rhombohedral ZrAl2BaO6 [R32], at a pressure of 6 GPa by DFT (PBEsol) (remark: without LO-TO splitting) → highest zone-center phonon 779 cm⁻¹
monoclinic NbHf5N6 [C2/m], +1.5% biaxial strain in (001), no Poisson relaxation by PET-OMat-S (machine-learned potential) → energy relative to the unstrained cell 9.483 meV/atom, mean in-plane stress, positive in tension 8.432 GPa
cubic ordered Hf0.75Ti0.25O2 [Pm-3m] by DFT (PBEsol) → electron effective mass 1.47 electron masses
tetragonal elemental bismuth [P4/nmm], at a pressure of 0.5 GPa by optB88-vdW → density of states within about 0.2 eV of the Fermi level 0.596 states/eV per atom
hexagonal VMoCo2P4 [P-6m2] by rSCAN → density of states within about 0.2 eV of the Fermi level 0.409 states/eV per atom
orthorhombic ordered Sr0.5Ca0.5CO3 [Pmc21], +1.5% (001) biaxial strain by r2SCAN meta-GGA → energy relative to the unstrained cell 1.587 meV/atom, mean in-plane stress, positive in tension 1.566 GPa
Si2GeO6 [C222], +2% biaxial strain in the (001) plane by PET-OMAD-S+D3(BJ) (machine-learned potential) → energy relative to the unstrained cell 3.927 meV/atom, mean in-plane stress, positive in tension 2.163 GPa
Co3Ni5Si3Ge [Pm], +2.25% shear strain between [001] and [100] by DFT-LDA → density of states within about 0.4 eV of the Fermi level 0.601 states/eV per atom, energy relative to the unstrained cell 1.162 meV/atom, shear stress 1.617 GPa
Sb2Se2Te, two-dimensional structure, biaxially strained in plane by -3% by r2SCAN meta-GGA → lowest optical phonon at the zone centre (negative if imaginary) 54.31 cm⁻¹
trigonal SnHfS4 [P3m1] by r2SCAN+D3(BJ) → lattice constant a 3.639 Å, lattice constant c 11.89 Å, density 5.181 g/cm³, mean distance to the nearest neighbour 2.551 Å, shortest distance from S to its first shell of neighbours 2.538 Å, longest distance from S to its first shell of neighbours 2.563 Å
tetragonal RuHfSr3O7 [I4mm], +1.6% biaxial strain in (001), no Poisson relaxation by DFT (PBE) (remark: doubtful) → magnetic moment 0.18 μB per atom
monoclinic ordered GeS0.5Se0.5 [Pm], +1% (001) biaxial strain by HSE06@PBE → computed band gap 1.69 eV; vs experiment: unstrained GeS0.5Se0.5 (alloy, Pnma): band gap 1.28 eV (optical absorption)